DFT results

Calculations on LuFe2O4 (lutetium iron oxide) (#166) (spin polarisation off) with PBEsol yield a lattice constant a of 3.253 Å, a lattice constant c of 24.93 Å, a density of 7.645 g/cm³ and a mean distance to the nearest neighbour of 1.947 Å. In experiments on LuFe2O4 (rhombohedral layered LuFe2O4, R-3m), a = 3.433, c = 25.227 Å (ceramic, hexagonal setting, X-ray diffraction).

Calculations on Nb2TiVS8 (niobium titanium vanadium sulfide) (#8) with r2SCAN yield a magnetic moment of 0.16 μB/atom.

With PBE, we obtain for VF2 (P42/mnm) (+1% biaxial strain in the (001) plane) a lattice constant a of 4.877 Å, a lattice constant c of 3.259 Å, a density of 3.810 g/cm³, a mean distance to the nearest neighbour of 2.107 Å, a shortest distance from F to its first shell of neighbours of 2.107 Å and a longest distance from F to its first shell of neighbours of 2.111 Å. In experiments on unstrained VF2 (rutile, P42/mnm), a = 4.804, c = 3.237 Å. In experiments on unstrained VF2 (tetragonal, P42/mnm), the density is 3960 kg/m³, or 3.96 g/cm³.

With PBE, we obtain for ZrCuSi2 (P4/nmm) a density of states within about 0.2 eV of the Fermi level of 0.411 states/eV per atom.

Calculations on LaRu2Ge2 (I4/mmm) (on the lattice of HoRu2Ge2) with PBEsol+U yield a density of states within about 0.2 eV of the Fermi level of 0.462 states/eV per atom.

With GW (G0W0 from PBE), we obtain for AuScO2 (gold scandium oxide) (#194) (+3% (0001) biaxial strain) (remark: doubtful: the step to a band edge, which was taken from another method's bands, may not hold here) a computed smallest direct gap of 3.443 eV.

With PET-MAD-S 1.6 (machine-learned potential), we obtain for TaVSe5 (tantalum vanadium selenide) (#107) a lowest optical phonon at the zone centre (negative if imaginary) of -48.96 cm⁻¹.

Calculations on FeIn2S4 (Fd-3m) (+1.2% uniaxial strain along [001]) with PBEsol yield a volume of 20.7 Å³/atom.

With PBE, we obtain for rutile-type MnF2 a computed smallest direct gap of 2.162 eV. Experimentally, it has a band gap of 9.0 eV (rutile).

Calculations on TlAlPAs (#156) with PBEsol yield a formation energy of -0.11 eV/atom.

Calculations on ordered CdS0.75Se0.25 (#6) with GLLB-SC yield an electron effective mass of 0.15 m_e.

With HSEsol, we obtain for VNbAs2Cl2 (#10) (+3% (010) biaxial strain) a computed band gap of 0.00 eV.

Calculations on Cd3ZnS3Se (#156) with HSE06 yield a computed smallest direct gap of 1.810 eV.

With PBEsol, we obtain for InGa4P2Sb3 (#160) a density of states within about 0.2 eV of the Fermi level of 0.034 states/eV per atom.

Calculations on Pb2ZrTiO6 (lead zirconium titanium oxide) (#25) with PBEsol yield a volume of 13.6 Å³/atom.

Calculations on Sr2HfZrO6 (strontium hafnium zirconium oxide) (#53) with PBEsol yield a volume of 13.6 Å³/atom.

With HSEsol, we obtain for MgGeN2 (R-3m) (-0.8% uniaxial strain along [0001]) a computed band gap of 3.46 eV. In the lab, MgGeN2 (Pna21) shows a band gap of 4.28 eV (film, optical transmittance).

With PBEsol, we obtain for Hg3SeTe2 (P-3m1) (remark: doubtful) a density of states within about 0.2 eV of the Fermi level of 0.496 states/eV per atom.

Calculations on B2 ErZn (#221) (uniaxial [110] strain of +1%) with PET-OMat-S (machine-learned potential) yield an energy relative to the unstrained cell of 0.579 meV/atom and a uniaxial stress, positive in tension of 0.853 GPa.

Calculations on ordered CdS0.5Se0.5 (#24) (+1% (001) biaxial strain) with Stillinger-Weber (force field) yield a volume of 26.5 Å³/atom.

Calculations on NiWO4 (nickel tungsten oxide) (#13) (uniaxial [001] strain of +0.75%) with PBEsol yield a lattice constant a of 4.519 Å, a lattice constant b of 5.614 Å, a lattice constant c of 4.930 Å, a density of 8.141 g/cm³, a mean distance to the nearest neighbour of 1.880 Å and a shortest distance from W to its first shell of neighbours of 1.812 Å. In experiments on NiWO4 (P2/c), a = 4.599, b = 5.661, c = 4.907 Å (powder, on the paper's own axes).

With PBE, we obtain for YLuAl2O6 (yttrium lutetium aluminum oxide) (#51) a hole mass (harmonic mean over directions) of 0.996 m_e.

Calculations on RbMgNdHg (F-43m) with PET-OMat-S (machine-learned potential) (remark: not the ground state) yield a volume of 33.4 Å³/atom.

With RPBE, we obtain for a free-standing 2D crystal of PtZrTiS6 (platinum zirconium titanium sulfide) (isotropic in-plane strain of +1.5%) an electron affinity of 5.20 eV.